Computed values

| Crystal | Symmetry | Case | Method | Remark | Volume [Å³/atom] | lab value |
|---|---|---|---|---|---|---|
| ordered Ag₂CdSiSe₃.₅S₀.₅ | Pm, No. 6 | - | PET-OMat-S (machine-learned potential) | - | 26.0 | - |
| TiSHBr | R3m, No. 160 | - | PET-OMat-S+D3(BJ) (machine-learned potential) | - | 15.1 | - |
| BaHSCl | P6₃mc, No. 186 | - | r2SCAN+D3(BJ)-ATM | - | 25.5 | - |
| Pt₂BaBAs | I4mm, No. 107 | - | r2SCAN-L | - | 20.4 | - |
| HfTaNbIr | F-43m | - | PET-OMAD-S (machine-learned potential) | - | 17.0 | - |
| ordered NbAs₀.₄P₀.₆ | P6̄m2, No. 187 | - | LDA | - | 16.1 | - |
| SnAgY₂ | Amm2, No. 38 | - | SCAN | - | 26.1 | - |
| ordered Si₀.₁₂₅Ge₀.₈₇₅ | Pmm2, No. 25 | - | PET-OMat-S (machine-learned potential) | - | 23.4 | - |
| SnCaN₂ | I4̄2d, No. 122 | - | r2SCAN+D3(BJ)-ATM | - | 15.5 | - |
| Ba2NiCd | R3m | - | LDA | - | 34.9 | - |
| CuInAl2Ga2O8 | Imm2 | - | r2SCANh | - | 10.3 | - |
| NaPbIrH6 | P3m1 | - | r²SCAN | - | 11.8 | - |
| SnTiZrTe₆ | P3m1, No. 156 | - | HSE06+D3(BJ) | - | 27.4 | - |
| MoC | Cmcm | - | optB88-vdW | - | 11.3 | - |
| ScLu₂Li₃Te₆ | P3̄1m, No. 162 | - | MACE-MPA-0 (machine-learned potential) | - | 27.1 | - |
| ordered CsCl₀.₅Br₀.₅ | P4/mmm, No. 123 | - | r²SCAN | - | 46.1 | - |
| SnZnCa | P6₃/mmc, No. 194 | - | HSE06 | - | 25.4 | SnZnCa (P63mc): volume 23.86 Å³/atom (diffraction) |
| 1T-TiS₂ | - | -1% uniaxial strain along [11-20] | r2SCAN+rVV10 | - | 19.1 | unstrained TiS2 (P-3m1): volume 19.14 Å³/atom (diffraction) |
| Mo₃Ti₃Ge₂Si | P6̄2m, No. 189 | - | HISS | - | 15.1 | - |
| MoYO₃ | Pnma, No. 62 | +1.2% uniaxial strain along [001] | HSE06 | not the ground state | 12.2 | - |
| NiPdGe | P4/nmm, No. 129 | -0.5% uniaxial strain along [001] | LDA | - | 12.9 | - |
| Zr3SnO8 | Immm | - | PET-OMAD-S (machine-learned potential) | - | 12.6 | - |
| CdNaSb | P6₃/mmc, No. 194 | - | r²SCAN | - | 28.5 | - |
| ordered Zr₀.₅Ti₀.₅ | P4/mmm, No. 123 | - | EAM (force field) | - | 20.3 | - |
| AgKCsSb | P2₁/m, No. 11 | - | r²SCAN | - | 38.0 | - |
| Au₂Ni₃Y | P6/mmm, No. 191 | - | HISS | - | 15.9 | - |
| AlPt₆Ta | P4/mmm, No. 123 | - | r2SCAN+D3(BJ) | - | 15.0 | - |
| BaAgAuGa2 | Imm2 | - | r2SCAN+SOC | - | 23.1 | - |
| NbAsS | Immm, No. 71 | +3% uniaxial strain along [001] | rev-vdW-DF2 | - | 18.0 | - |
| InGa₂Rh | I4̄m2, No. 119 | - | LDA | - | 15.9 | - |
| In₄N₃Sb | Pmm2, No. 25 | - | HSE06 | - | 18.9 | - |
| CuGa3P2Se2 | P-4m2 | - | WC | - | 21.3 | - |